crystal	space group	case	method	remark	result	experiment
TaTiSi4	Amm2	-	DFT-PBE	-	density of states N(E) averaged over approximately EF ± 0.2 eV 0.431 states/eV per atom	-
Cd3ZnSSe3	Cm	+2% biaxial strain in the (001) plane	PET-OMAD-S (machine-learned potential)	-	E(ε) − E(0) 4.318 meV/atom; average in-plane stress (σxx + σyy)/2 (tensile > 0) 1.336 GPa	-
Ir2Sr	Fd-3m	ε_biax = +1% in the (001) plane	DFT-PBEsol	-	density ρ 13.90 g/cm3; mean nearest-neighbor separation 2.851 angstrom; shortest Sr nearest-neighbour distance 3.148 angstrom; largest Sr–ligand distance in the first coordination shell 3.322 angstrom; out-of-plane strain normal to (001) -1.112 %	-
AgNbO3	Cmcm	-0.5% uniaxial strain along [001]	PET-OMAD-S (machine-learned potential)	-	E(ε) − E(0) 0.268 meV/atom; tension-positive uniaxial stress -1.451 GPa	-
Ga3Al4PAs6	Cm	+2% biaxial strain in the (100) plane	HSE06@PBE	-	calculated smallest valence-to-conduction band gap at the same k-point 1.519 eV	-
GeSiN2O	P2_1	-	GW (G₀W₀@PBE)	-	calculated smallest valence-to-conduction band gap at the same k-point 5.739 eV	-
SnHfS4	P2/m	ε_biax = +3% in the (100) plane	SevenNet-l3i5+D3(BJ) (machine-learned potential)	without LO-TO splitting	highest-frequency Γ mode without LO–TO splitting 311 cm-1	-
WSeTe	-	isolated sheet	HSEsol	doubtful	ionization potential 5.0 eV	-
ReMoS4	-	isolated sheet, both in-plane lattice constants changed by -0.8%	DFT-PBE	without LO-TO splitting	highest-frequency Γ mode without LO–TO splitting 405 cm-1	-
VCl2	C2/m	-	PBE+D3(BJ)	-	direction-averaged hole mass mh (harmonic mean) 2.472 m_0; max. atomic spin moment ms 2.474 μB	-
NiPdSi4	R-3m	-	DFT-PBEsol	-	density of states N(E) averaged over approximately EF ± 0.2 eV 0.345 states/eV per atom	-
Pt2SnHfS8	C2/m	-	PET-OMat-S (machine-learned potential)	-	bulk modulus K 42 GPa	-
AlCu6Ge	Pmm2	-	DFT-PBEsol	-	density ρ 8.238 g/cm3; mean nearest-neighbor separation 2.559 angstrom; unit-cell edge length a 4.168 angstrom; unit-cell parameter b 5.176 angstrom; lattice parameter c 4.493 angstrom; mean Ge-site bond distance (CN = 12) 2.581 angstrom	-
ZrBr4	P2/c	cell parameters taken from ZrCl4	HSE06@PBE	-	calculated band gap 3.6 eV	-
wurtzite SiGe	P63mc	+2% uniaxial strain along [1-100]	Tersoff (force field)	without LO-TO splitting	highest-frequency Γ mode without LO–TO splitting 444 cm-1	Si0.5Ge0.5 (diamond-type random alloy, Fd-3m): highest zone-centre phonon 490 cm⁻¹ (film, 300 K, Raman scattering)
AgLi3	Fm-3m	-	SevenNet-l3i5 (machine-learned potential)	-	atomic volume 17 Å3/atom	-
LiNO3	R3m	-	DFT-PBE	-	static dielectric constant 7	-
Ge4P2BrCl	-	isolated sheet	DFT-HSE06	-	calculated smallest valence-to-conduction band gap at the same k-point 1.849 eV	-
In2SbAsSe3Te3	-	sheet	DFT-PBEsol	-	ionization potential 5.4 eV	-
SnGe2O6	C2	-	rigid-ion Morse (force field)	-	wavenumber of the lowest-lying optical phonon at the Brillouin zone centre (negative if imaginary) 76.51 cm-1	-
AlGaNP	P3m1	-	DFT-PBEsol	-	unit-cell edge length a 3.501 angstrom; lattice parameter c 5.816 angstrom; density ρ 3.812 g/cm3; mean nearest-neighbor separation 2.035 angstrom; shortest Ga nearest-neighbour distance 2.099 angstrom; largest Ga–ligand distance in the first coordination shell 2.338 angstrom	-
L10 FeNi	P4/mmm	-	MACE-MPA-0 (machine-learned potential)	-	relative energy E_rel vs. the CuPt-type polymorph -67.17 meV/atom	-
Cd2SSe	P3m1	ε_biax = +1.5% in the (11-20) plane	PBE+D3(BJ)	-	direction-averaged hole mass mh (harmonic mean) 0.318 m_0	-
Ni3PdGe4	Pm	-	revPBE	-	E_form -0.3 eV atom⁻¹	-
B2 NiAl	Pm-3m	-	DFT-r2SCAN	-	C13 149.8 GPa; C33 232.1 GPa; C44 134.9 GPa; ν (Hill average) 0.297; longitudinal wave velocity of the polycrystalline aggregate 6.892 km s⁻¹; shear sound speed (polycrystalline) 3.706 km s⁻¹	C44 112 GPa (B2, single crystal, 298 K), Poisson's ratio 0.307
K2ClBr	R-3m	ε_[11-20] = +3%, uniaxial	vdW-DF-cx	-	E(ε) − E(0) 1.524 meV/atom; tension-positive uniaxial stress 0.486 GPa	-
ZnTl3Cl5	I4/mcm	-	DFT-PBE	doubtful: it includes the strain energy of another functional's geometry	E_form -1.1 eV atom⁻¹	-
CuSn3O4	P4mm	-	rev-vdW-DF2	-	E_form -1.2 eV atom⁻¹	-
ZrTe2	P-3m1	ε_biax = +2% in the (0001) plane	DFT (LDA)	-	atomic volume 29 Å3/atom	-
ZrC	Fm-3m	cell parameters taken from NbC	DFT-PBEsol	-	mean nearest-neighbor separation 2.224 angstrom; mean Zr-site bond distance (CN = 6) 2.224 angstrom	-
InScSe3	P3m1	-	GW (G₀W₀@PBE)	-	calculated band gap 1.9 eV	-
cubic perovskite TiPbO3	-	-	DFT-PBE	doubtful	CBM effective mass 0.70 m_0	-